Simulation summary

At the GGA-PBEsol level, Cs2HgI4 [P21] shows a formation energy per atom of -1.22 eV per atom.
At the LDA level, a sheet of WReS4 shows a density of states N(E) averaged over approximately E$_{F}$ ± 0.2 eV of 0.455 states/eV per atom.
According to MEAM (force field), hcp Co (under biaxial strain of -4.5% in the (0001) plane) has a lowest q = 0 optical phonon frequency ν$_{opt}$ (minus sign if imaginary) of 149.5 cm^-1.
According to CHGNet 0.3.0 (machine-learned potential), B1 YSb has a G$_{Hill}$ of 10.94 GPa, a VRH-averaged elastic modulus E of 30.70 GPa, an elastic stiffness constant C$_{11}$ of 82.11 GPa, an elastic stiffness constant C$_{12}$ of 38.25 GPa, an elastic stiffness constant C$_{44}$ of 6.59 GPa and a Poisson's ratio (Voigt–Reuss–Hill average) of 0.403.
According to PET-OMAD-S (machine-learned potential), Ag$_{3}$Cd$_{3}$Sn$_{2}$ [Pmm2] (+2.25% shear deformation between [001] and [100]) (remark: doubtful: it relaxed to a cell whose proportions differ from the given one's by over 8%) has an E(ε) − E(0) of 0.369 meV per atom and a shear component of the stress tensor of 0.252 GPa.
At the MACE-MPA-0 (machine-learned potential) level, ordered Ge$_{0.5}$Si$_{0.5}$O$_{2}$ [C222$_{1}$] shows a mean atomic volume of 16.4 Å^3/atom.
According to SevenNet-l3i5 (machine-learned potential), MoNbCN [R3m] has a formation energy per atom of -0.36 eV per atom.
According to PET-OMat-S (machine-learned potential), In8As5Sb3 [Cm] has a formation energy per atom of -0.17 eV per atom.
According to GGA-PBE, Sr$_{2}$FeNiO$_{6}$ [P4/mmm] (+3.38% shear deformation between [001] and [100]) (remark: doubtful) has a spin polarization near the Fermi level of -40.82 %.
According to SevenNet-l3i5 (machine-learned potential), Cs$_{2}$SnCl$_{3}$I$_{3}$ [R3m] has a mean atomic volume of 42.6 Å^3/atom.
According to GGA-PBE, PdPtAsI [P3m1] (remark: doubtful) has a c of 6.684 Å.
At the GGA-PBE level, RhCu3 [Cmmm] (-0.75% biaxial strain in the (001) plane) shows a computed band gap of 0.00 eV.
At the GGA-PBEsol level, Nb$_{2}$TiWO$_{8}$ [Cm] ([001] axis strained by +1.5%, remaining dimensions unchanged) shows a density of states N(E) averaged over approximately E$_{F}$ ± 0.4 eV of 0.350 states/eV per atom and a uniaxial stress (tension positive) of 3.935 GPa.
At the GGA-PBEsol level, LiNbS$_{2}$ [P$\bar{6}$m2] shows a density of states N(E) averaged over approximately E$_{F}$ ± 0.4 eV of 0.327 states/eV per atom.
According to GGA-PBE, Ti$_{3}$Pd$_{3}$GeSi$_{2}$ [P$\bar{6}$2m] has a mean atomic volume of 15.3 Å^3/atom.
According to RPBE, GeGaSbS$_{4}$ [I$\bar{4}$m2] has a density of states N(E) averaged over approximately E$_{F}$ ± 0.2 eV of 0.121 states/eV per atom.
At the HSE level, MgZn$_{2}$O$_{3}$ [I$\bar{4}$m2] shows a computed E$_{g}$ (direct) of 3.179 eV. Experimentally, MgZn2O3 (alloy, P63mc) has a band gap of 3.99 eV (film, optical transmission).
According to GGA-PBE, ScAlGaN$_{3}$ [Cm] has a computed band gap of 2.98 eV.
According to GGA-PBE, BaSrHfTiO$_{6}$ [Pmmm] has a formation energy per atom of -3.20 eV per atom.
At the RPBE level, ScInCS [P3m1] (remark: doubtful) shows an electron effective mass of 1.50 m0.
According to GLLB-SC, Cu2GaAlSe4 [I-4] (+1.5% uniaxial strain along [100]) has an electron effective mass of 0.12 m0.
According to SevenNet-0 (machine-learned potential), Pb$_{4}$SnSe$_{5}$ [I4/mmm] ((001) plane strained biaxially by +1.6%, remaining dimensions unchanged) has an E(ε) − E(0) of 4.920 meV per atom and an average in-plane stress (tensile positive) of 1.578 GPa.
According to GGA-PBEsol, rock-salt AlAs [Fm-3m] has a mean atomic volume of 18.1 Å^3/atom. Experimentally, AlAs (F-43m) has a volume of 22.67 Å³/atom (diffraction).
According to MACE-MPA-0 (machine-learned potential), TiWAl$_{2}$Co$_{2}$ [Imm2] has a formation energy per atom of -0.33 eV per atom.
According to GGA-PBEsol, Ga3NPAs [Cm] (-2% biaxial strain in the (001) plane) has a density of states N(E) averaged over approximately E$_{F}$ ± 0.2 eV of 0.029 states/eV per atom, an E(ε) − E(0) of 8.028 meV per atom and an average in-plane stress (tensile positive) of -3.683 GPa.
At the GGA-PBE level, ZrIr$_{2}$ [Fd$\bar{3}$m] shows a mean atomic volume of 17.1 Å^3/atom. Experiment gives it a volume of 16.61 Å³/atom (diffraction).
At the GGA-PBE level, CuAl [P$\bar{6}$m2] shows a lowest q = 0 optical phonon frequency ν$_{opt}$ (minus sign if imaginary) of 171.1 cm^-1.
At the SevenNet-l3i5 (machine-learned potential) level, Ni$_{9}$Al$_{2}$Ge [P4/mmm] shows an elastic stiffness constant C$_{44}$ of 104.4 GPa, a Poisson's ratio (Voigt–Reuss–Hill average) of 0.331, a polycrystalline longitudinal sound velocity of 6.052 km/s, a v$_{t}$ (polycrystal) of 3.045 km/s and a Debye temperature from elastic wave velocities of 453.3 K.
According to LDA, TiTaN$_{2}$ [P$\bar{6}$m2] (at 4 GPa) has a length of lattice vector a of 2.909 Å, a c of 5.259 Å, a ρ of 11.07 g/cm^3, a nearest-neighbor distance averaged over all atoms of 2.126 Å, a minimum distance from Ta to its nearest neighbors of 2.147 Å and a first-shell Ta bond distance (max.) of 2.147 Å.
At the LDA level, GaNbS$_{4}$ [P2/m] (remark: doubtful: it includes the strain energy of another functional's geometry) shows a formation energy per atom of -0.81 eV per atom.
According to GGA-PBE, TmFeSi$_{2}$ [Immm] has a mean atomic volume of 15.5 Å^3/atom.
According to WC, TaVN$_{2}$ [P4/mmm] has a density of states N(E) averaged over approximately E$_{F}$ ± 0.2 eV of 0.725 states/eV per atom and an average band velocity magnitude at E$_{F}$ of 4.918 10⁵ m/s.